Stillinger-Weber (force field) predicts that CdZnS2 (space group P3m1) has an atomic volume of 22.2 A^3/atom. DFT (PBEsol) gives CaGeO (space group P4/nmm) an atomic volume of 16.1 A^3/atom. DFT (PBEsol) gives Mg3Pt2Au (space group P4/mmm) (+0.75% biaxial strain in the (110) plane) an atomic volume of 16.1 A^3/atom. DFT (PBEsol) predicts that In5GaP5Sb (space group Pmm2, #25) has an atomic volume of 25.8 A^3/atom. rVV10 predicts that PtTa2S4Se2 (space group C2/m, #12) has an atomic volume of 21.0 A^3/atom. r²SCAN+D3(BJ) predicts that LuSbBr6 (space group C2, #5) has an atomic volume of 33.7 A^3/atom. PET-OMat-S (machine-learned potential) predicts that KZnSb (space group F-43m, #216) has an atomic volume of 29.0 A^3/atom. In experiments on KZnSb (P63/mmc), the volume is 31.24 Å³/atom (diffraction). MACE-MPA-0 (machine-learned potential) predicts that Mo4GaGe (space group P4/mmm, #123) has an atomic volume of 15.3 A^3/atom. N12 predicts that Ba2SrAs2 (space group P-3m1) has an atomic volume of 35.3 A^3/atom. DFT-LDA predicts that ordered Mg0.5Hg0.5S (space group R-3m, #166) (-0.5% biaxial strain in the (0001) plane) has an atomic volume of 22.7 A^3/atom. PET-OMat-S (machine-learned potential) predicts that thortveitite-type Mn2As2O7 (remark: not the ground state) has an atomic volume of 13.3 A^3/atom. When Mn2As2O7 (C2/m) is measured, the volume is 12.57 Å³/atom (295 K, diffraction). HSE03 gives VRu2Zn (space group P4/mmm) (-1.5% uniaxial strain along [110]) an atomic volume of 13.2 A^3/atom.